First-principles data

| Formula | Space group | Theory | Result | measured |
|---|---|---|---|---|
| Al2AsSb | P-4m2, #115 | DFT-PBE | elastic constant C13 41.21 GPa; elastic constant C33 88.08 GPa; elastic constant C44 42.27 GPa; Poisson's ratio (Hill average) 0.254; Vickers hardness (empirical estimate) 5.065 GPa; longitudinal speed of sound in a polycrystal 5.106 km/s | - |
| Ga3AlO6 | R3, #146 | DFT-PBE | elastic constant C13 112.5 GPa; elastic constant C33 349.1 GPa; elastic constant C44 81.04 GPa; Poisson's ratio (Hill average) 0.295; longitudinal speed of sound in a polycrystal 7.709 km/s; transverse speed of sound in a polycrystal 4.154 km/s | - |
| InYAl2N4 | P-42m, #111 | DFT-PBE | elastic constant C13 119.7 GPa; elastic constant C33 208.5 GPa; elastic constant C44 66.13 GPa; Poisson's ratio (Hill average) 0.326; longitudinal speed of sound in a polycrystal 6.812 km/s; transverse speed of sound in a polycrystal 3.465 km/s | - |
| CaPbF4 | R-3m, #166 | WC | elastic constant C13 70.68 GPa; elastic constant C33 134.1 GPa; elastic constant C44 33.43 GPa; Poisson's ratio (Hill average) 0.356; longitudinal speed of sound in a polycrystal 4.555 km/s; transverse speed of sound in a polycrystal 2.156 km/s | - |
| YTlO3 | R32 | DFT-PBE | elastic constant C13 86.68 GPa; elastic constant C33 151.9 GPa; elastic constant C44 33.88 GPa; Poisson's ratio (Hill average) 0.359; longitudinal speed of sound in a polycrystal 4.801 km/s; transverse speed of sound in a polycrystal 2.251 km/s | - |
| Sn3SSe5 | P3m1, #156 | optB88-vdW | elastic constant C13 17.56 GPa; elastic constant C33 28.06 GPa; elastic constant C44 9.34 GPa; Poisson's ratio (Hill average) 0.268 | - |
| Al4P3As | I-42m | DFT-PBEsol | elastic constant C13 63.30 GPa; elastic constant C33 122.5 GPa; elastic constant C44 57.45 GPa; Poisson's ratio (Hill average) 0.275; Vickers hardness (empirical estimate) 6.657 GPa; longitudinal speed of sound in a polycrystal 7.222 km/s | - |
| LiHgAs3O6 | R3, #146 | DFT-PBEsol | elastic constant C13 4.41 GPa; elastic constant C33 60.28 GPa; elastic constant C44 7.69 GPa; Poisson's ratio (Hill average) 0.291; longitudinal speed of sound in a polycrystal 2.985 km/s; transverse speed of sound in a polycrystal 1.619 km/s | - |
| WMoS2Se2 | P-6m2, #187 | GFN1-xTB (tight binding) | elastic constant C13 11.99 GPa; elastic constant C33 78.55 GPa; elastic constant C44 9.44 GPa; Poisson's ratio (Hill average) 0.266 | - |
| Li2TaNbO6 | R-3, #148 | DFT-r2SCAN | elastic constant C13 107.2 GPa; elastic constant C33 301.0 GPa; elastic constant C44 120.9 GPa; Poisson's ratio (Hill average) 0.219; longitudinal speed of sound in a polycrystal 7.014 km/s; transverse speed of sound in a polycrystal 4.206 km/s | - |
| YGaN2 | P3m1, #156 | DFT-PBEsol | elastic constant C13 104.9 GPa; elastic constant C33 204.0 GPa; elastic constant C44 26.56 GPa; Poisson's ratio (Hill average) 0.366; longitudinal speed of sound in a polycrystal 5.871 km/s; transverse speed of sound in a polycrystal 2.700 km/s | - |
| Al3AsSb2 | P3m1, #156 | DFT-PBEsol | elastic constant C13 31.95 GPa; elastic constant C33 113.8 GPa; elastic constant C44 27.51 GPa; Poisson's ratio (Hill average) 0.273; Vickers hardness (empirical estimate) 4.706 GPa; longitudinal speed of sound in a polycrystal 4.947 km/s | - |
| In2AlP2As | P3m1, #156 | DFT-PBEsol | elastic constant C13 38.43 GPa; elastic constant C33 130.3 GPa; elastic constant C44 28.65 GPa; Poisson's ratio (Hill average) 0.290; Vickers hardness (empirical estimate) 5.019 GPa; longitudinal speed of sound in a polycrystal 5.029 km/s | - |
| InScN2 | P3m1, #156 | DFT-PBEsol | elastic constant C13 115.1 GPa; elastic constant C33 111.8 GPa; elastic constant C44 60.54 GPa | - |
| NaMnP | P4/nmm, #129 | DFT-PBEsol | elastic constant C13 24.55 GPa; elastic constant C33 49.73 GPa; elastic constant C44 34.36 GPa; largest spin moment on one atom 1.323 μB; Poisson's ratio (Hill average) 0.217; longitudinal speed of sound in a polycrystal 5.057 km/s | ordered moment 3.63 μB (for Mn, at 15 K, by neutron diffraction) |
| InAl3O6 | R3 | DFT-PBE | elastic constant C13 99.65 GPa; elastic constant C33 341.2 GPa; elastic constant C44 94.41 GPa; Poisson's ratio (Hill average) 0.271; longitudinal speed of sound in a polycrystal 8.320 km/s; transverse speed of sound in a polycrystal 4.666 km/s | - |